DFT results

Task: estimate the PBEsol0 result for SiGe (Cm) (at 0.5 GPa).
Answer: computed bandgap 1.60 eV
When Si0.5Ge0.5 (alloy, amorphous) is measured, the optical gap is 1.45 eV (film, hydrogenated a-Si,Ge:H, about 50 at.% Ge, glow discharge, Tauc plot).

Q: What does DFT-PBE give for hcp Ru (P63/mmc) (remark: without LO-TO splitting)?
A: The ω_max(Γ) is 256 1/cm.

Q: What does SevenNet-l3i5 (machine-learned potential) give for GaAlO3 (R-3c, rhombohedral)?
A: The volume is 9.5 Å³ per atom.

Task: estimate the DFT-PBE result for rhombohedral LN (R3c, rhombohedral) (strained +6.75% in shear between [1-100] and [0001]).
Answer: CBM effective mass 1.10 m_0

Q: What does DFT (LDA) give for CdVO3 (Cmmm, orthorhombic)?
A: The net spin moment is 0.19 μB per atom.
As measured, CdVO3 (Pnma) has a net moment of 0.2 μB/atom (roughly, at 2 K, by SQUID magnetometry, on a polycrystal).

Task: estimate the PBE+D3(BJ) result for GeO2 (P63/mmc) (remark: doubtful).
Answer: harmonic average of the effective mass of holes over crystal directions 2.018 m_0

Task: estimate the DFT-PBEsol result for ordered CuGa0.5Al0.5O2 (Pnnm, orthorhombic) (ε_biax = -4.5% in the (001) plane).
Answer: cell parameter a 4.827 Å, b-axis length 10.84 Å, c 3.022 Å, mass density 6.042 g/cm³, mean NN distance 1.802 Å and smallest first-neighbour distance of gallium 1.914 Å

Q: What does DFT-PBEsol give for TaNbO5 (P2/m) (-2.4% biaxial strain in the (001) plane) (remark: doubtful)?
A: The harmonic average of the effective mass of holes over crystal directions is 3.980 m_0.

Q: What does PET-OMat-S (machine-learned potential) give for TiWGe2 (Pmm2)?
A: The volume is 15.9 Å³ per atom.

Task: estimate the RPBE result for Ga3AlO6 (Cm) (-0.5% biaxial strain in the (100) plane).
Answer: harmonic average of the effective mass of holes over crystal directions 3.457 m_0

Task: estimate the PBE+D4 result for hexagonal copper monoselenide (ε_biax = +2% in the (0001) plane).
Answer: electronic density of states near the Fermi level (within about 0.4 eV) 0.381 states/eV per atom

Q: What does DFT-r2SCAN give for Ta2NbN3 (P3)?
A: The cell parameter a is 5.216 Å, the c is 5.819 Å, the mass density is 12.03 g/cm³, the mean NN distance is 2.085 Å, the smallest first-neighbour distance of niobium is 2.053 Å and the longest Nb bond length in the first coordination shell is 2.184 Å.

Q: What does DFT-PBEsol give for zinc blende tantalum monocarbide (strained +6.75% in shear between [001] and [110])?
A: The mean NN distance is 2.059 Å, the smallest first-neighbour distance of carbon is 2.059 Å and the longest C bond length in the first coordination shell is 2.094 Å.

Task: estimate the PBE0@PBE result for ordered Hf0.25Zr0.75O2 (Amm2, orthorhombic) (ε_biax = +3% in the (010) plane).
Answer: computed Eg^dir 6.886 eV

Q: What does DFT (LDA) give for CrMnAs2 (Pnnm, orthorhombic)?
A: The electronic density of states near the Fermi level (within about 0.2 eV) is 0.741 states/eV per atom, the degree of spin polarisation around EF is -2.96 % and the highest spin magnetic moment among all atomic sites is 2.245 Bohr magnetons.

Task: estimate the LAK result for half-Heusler HfNiPb.
Answer: softest optical mode frequency at q = 0 (negative if unstable) 135.5 1/cm

Q: What does DFT-r2SCAN give for ordered Ta0.5Nb0.5SbO5 (Pm, monoclinic)?
A: The mean distance d_avg of the 5 nearest atoms from the Sb site is 1.948 Å.

Q: What does DFT-PBEsol give for PtRu3 (R-3m, rhombohedral)?
A: The volume is 13.8 Å³ per atom.

Q: What does rev-vdW-DF2 give for GaBNSb (Pmm2, orthorhombic)?
A: The volume is 17.0 Å³ per atom.

Q: What does SevenNet-l3i5 (machine-learned potential) give for NiCuSn8 (C222, orthorhombic)?
A: The softest optical mode frequency at q = 0 (negative if unstable) is 31.43 1/cm.

Task: estimate the r2SCAN+D3(BJ) result for Bi2Sb4Te9 (P-3m1, trigonal) (-4.5% (0001) biaxial strain, out-of-plane dimension fixed).
Answer: mean NN distance 3.002 Å, smallest first-neighbour distance of tellurium 2.953 Å and longest Te bond length in the first coordination shell 3.182 Å

Q: What does DFT-PBE give for Co8NiB2Si4 (I-42m, tetragonal)?
A: The volume is 10.2 Å³ per atom.

Q: What does DFT-PBE give for a sheet of cobalt dichloride (+2.4% equibiaxial in-plane strain)?
A: The mean NN distance is 2.462 Å, the thickness excluding van der Waals radii is 2.575 Å, the smallest first-neighbour distance of cobalt is 2.462 Å and the longest Co bond length in the first coordination shell is 2.462 Å.

Q: What does GFN1-xTB (tight binding) give for Co3Ni2Si10 (C2/m) (+1% uniaxial strain along [001])?
A: The E_strain is 0.585 meV/atom and the longitudinal stress in uniaxial tension (+) or compression (−) is 1.284 GPa.